DFT results

Calculations on osarsite (OsAsS) (P21/c) with GLLB-SC yield a computed minimum direct energy gap of 2.080 eV.
With DFT (PBE), we obtain for CaF2-type cobalt disilicide a volume of 12.8 Å³ per atom. Experimentally, it has a volume of 12.87 Å³/atom (diffraction).
Calculations on NaI (Fm-3m) (at 2 GPa) with DFT (PBE) yield a bulk elastic modulus of 24 GPa. In the lab, NaI (NaCl structure, Fm-3m) at ambient pressure shows a bulk modulus of 15.1 GPa (298 K, adiabatic).
Calculations on wurtzite aluminum phosphide (P6_3mc, no. 186) with HSE06@PBE yield a computed energy band gap of 2.67 eV. Measurements on AlP (F-43m) find a band gap of 2.45 eV (300 K, indirect).
Calculations on SnGeSe4 (I-4) with PET-OMAD-S (machine-learned potential) yield a minimum optical phonon frequency ω_min at the Γ point (imaginary modes negative) of 43.27 cm⁻¹.
With DFT (PBEsol), we obtain for fcc lead a bulk elastic modulus of 47 GPa. In the lab, it shows a bulk modulus of 46 GPa (fcc, 298 K).
With PET-OMat-S (machine-learned potential), we obtain for α-hafnium (remark: without LO-TO splitting) a highest optical phonon frequency at Γ of 97 cm⁻¹.
Calculations on Au2BiSn (P-6m2, no. 187) with AM05 (remark: doubtful) yield a Fermi velocity averaged over the Fermi surface of 7.807 10⁵ m/s.
With HSE06 hybrid DFT, we obtain for B3 zinc oxide a computed minimum direct energy gap of 2.385 eV. Experimentally, it has a band gap of 3.27 eV (zinc blende).
With DFT (PBE), we obtain for AlCu (R-3m, no. 166) a ρ_0λ within the basal plane of 6.699 10⁻¹⁶ Ω m² and a c-axis resistivity–mean free path product of 10.27 10⁻¹⁶ Ω m².
Calculations on wurtzite boron phosphide (+3% uniaxial strain along [0001]) with GW (G0W0 from PBE) yield a computed minimum direct energy gap of 3.438 eV. In experiments on BP (F-43m), the smallest direct gap is 4.25 eV (film, photo- and electroreflectance).
With DFT (PBE), we obtain for RuO2 (P42/mnm) a density of states within about 0.2 eV of the Fermi energy of 0.555 states/eV per atom.